HSE06 hybrid DFT gives LiAgCl2 [P4/mmm] a calculated minimum direct band gap of 3.685 eV.
r2SCAN meta-GGA gives O6SnSr2Ti [No. 25] a calculated minimum direct band gap of 3.173 eV.
In the lab, Br2Cd (R-3m) shows a band gap of 4.47 eV. PBE+D3(BJ) gives Br2Cd [No. 164] a calculated minimum direct band gap of 2.818 eV.
Experimentally, O2Si (P42/mnm) has an optical gap of 8.75 eV (single crystal, 290 K, optical absorption threshold). DFT-LDA predicts that pyrite-type O2Si [No. 205] has a calculated minimum direct band gap of 4.627 eV.
TPSS gives SnSiO4 [P21] a calculated minimum direct band gap of 3.056 eV.
HSE06@PBE predicts that AlBNAs [P-6m2] (+1% biaxial strain in the (0001) plane, other dimensions held) has a calculated minimum direct band gap of 1.347 eV.
r2SCAN+rVV10 predicts that Al2As6Ga3In [No. 156] (+1% isotropic strain within the (11-20) plane) has a calculated minimum direct band gap of 0.605 eV.
HSE03 gives SnPbGe2Se4 [Pm] (+2.25% biaxial strain in the (001) plane) a calculated minimum direct band gap of 1.066 eV.
GW (G₀W₀@LDA) gives antifluorite Li2S [No. 225] (ε_biax = +3.6% in the (110) plane, all other strains zero) a calculated minimum direct band gap of 5.536 eV.
When K0.5Bi0.5TiO3 (alloy, P4mm) at ambient pressure is measured, the optical gap is 3.01 eV (ceramic, direct-gap Tauc plot, UV-visible Tauc plot). HSE06+D3(BJ)-ATM gives BiKO6Ti2 [No. 225] (6 GPa) a calculated minimum direct band gap of 3.394 eV.
PBE0 predicts that Ba3ZnP2S [P4/mmm] (at 1.5 GPa) has a calculated minimum direct band gap of 2.066 eV.
PBE0@PBE gives Tl2Al2SO3 [R-3m] a calculated minimum direct band gap of 3.734 eV.
In the lab, NaO3Ta (orthorhombic perovskite, Pnma) shows a band gap of 4.0 eV. HSE06 hybrid DFT gives NaO3Ta [No. 161] a calculated minimum direct band gap of 4.235 eV.
HSE06 hybrid DFT predicts that Mg3S4Zn [No. 123] (6 GPa) has a calculated minimum direct band gap of 2.918 eV.
DFT-LDA gives Al6As5N [No. 156] (remark: doubtful: the gap is so narrow that the bands may be crossed or inverted) a calculated minimum direct band gap of 0.023 eV.
r2SCAN+D3(BJ) predicts that HfS2Se2Sn [No. 156] (uniaxially strained by -2.25% along [11-20], zero transverse strain) has a calculated minimum direct band gap of 1.609 eV.
GFN1-xTB (tight binding) predicts that Ge3Si2 [R3m] (-0.8% biaxial strain in the (0001) plane) has a calculated minimum direct band gap of 0.569 eV.
HSE06@PBE gives a 2D slab of GaSe a calculated minimum direct band gap of 2.702 eV.
HSE06@PBE predicts that SSe3W2 [No. 8] has a calculated minimum direct band gap of 1.876 eV.
DFT (PBE) gives GeSi3 [No. 160] a calculated minimum direct band gap of 1.147 eV.
r2SCAN+rVV10 predicts that Ga3AlP3As [Cm] (-1.5% uniaxial strain along [010]) has a calculated minimum direct band gap of 1.905 eV.
r2SCAN+rVV10 gives Al3As2P [No. 119] (using the Ga3PAs2 cell parameters) a calculated minimum direct band gap of 2.120 eV.
HSE06 hybrid DFT gives FeRuSe2Te2 [No. 10] (ε_biax = +1.5% in the (100) plane, all other strains zero) (remark: doubtful) a calculated minimum direct band gap of 0.973 eV.
DFT-LDA predicts that CoO3Y [No. 167] (remark: doubtful) has a calculated minimum direct band gap of 0.246 eV.
LAK predicts that Al2NP [No. 160] (+1.5% isotropic strain within the (0001) plane) has a calculated minimum direct band gap of 0.377 eV.
In experiments on GaP (P63mc), the band gap is 2.19 eV (nanostructure, film, 10 K, photoluminescence excitation). HSE06 hybrid DFT gives hexagonal GaP a calculated minimum direct band gap of 2.217 eV.
HSE06 hybrid DFT gives CdPbSSe [No. 160] a calculated minimum direct band gap of 1.430 eV.
GW (G₀W₀@PBE) predicts that Al2GaInP4 [No. 115] has a calculated minimum direct band gap of 2.303 eV.
rev-vdW-DF2 predicts that Mo2S2SeTe [No. 156] has a calculated minimum direct band gap of 1.173 eV.
DFT-LDA predicts that WMo3Te8 [Imm2] (+3% biaxial strain in the (010) plane) has a calculated minimum direct band gap of 0.774 eV.
When unstrained AlSb (F-43m) is measured, the smallest direct gap is 2.22 eV (300 K). HSE06@PBE predicts that wurtzite AlSb [No. 186] (-1.5% [0001] uniaxial strain) has a calculated minimum direct band gap of 1.468 eV.
Measurements on unstrained BaTiO3 (tetragonal, P4mm) find a smallest direct gap of 3.05 eV (single crystal, 298 K, from k^2 extrapolation, optical absorption edge). PBEsol0 gives rhombohedral BaTiO3 [R3m] (-1% uniaxial strain along [0001]) a calculated minimum direct band gap of 5.133 eV.